DFT results

With HSE, we obtain for lanthanum ferrite (Imma) (-0.8% biaxial strain in the (001) plane) a mean atomic volume of 12 A^3/atom. Experimentally, unstrained LaFeO3 (Pnma) has a volume of 12.11 Å³/atom (diffraction).
With GGA-PBEsol, we obtain for Ru₂NbTi₃ (P4/mmm) a calculated density of 8.081 g/cc, an average nearest-neighbour interatomic distance of 2.664 Å, a unit-cell edge length a of 3.054 Å, a c-axis lattice parameter of 9.663 Å and a ⟨d⟩ from the Ru site to its 13 NNs of 2.799 Å.
Calculations on ordered Ta₀.₁Nb₀.₉ (P4/mmm) with WC yield a D(E) averaged from about 0.2 eV below to about 0.2 eV above EF of 1.585 states/eV per atom.
With GAM, we obtain for Cd₅MgSe₂Te₄ (P3m1) a c13 of 19.46 GPa, a c33 of 57.78 GPa, a c44 of 10.88 GPa, a Poisson's ratio (Hill) of 0.322, a polycrystalline longitudinal sound velocity of 3.159 km/s and a transverse acoustic velocity vT in polycrystalline form of 1.618 km/s.
Calculations on Ta5WTi4 (P4/mmm) (at 3 GPa) with r2SCAN+rVV10 yield a theoretical energy gap of 0.0 eV.
Calculations on cobalt monogermanide (F-43m) with MS-PBEl (remark: doubtful: it includes the strain energy of another functional's geometry) yield an energy difference ΔE with respect to the C2/m phase of 836.5 meV atom⁻¹.
With r²SCAN, we obtain for BiSc₇O₄Te₈ (I4mm) a D(E) averaged from about 0.4 eV below to about 0.4 eV above EF of 0.170 states/eV per atom.
Calculations on W₃VO₈ (Immm) with r²SCAN yield a net spin moment of 0.1 μB per atom.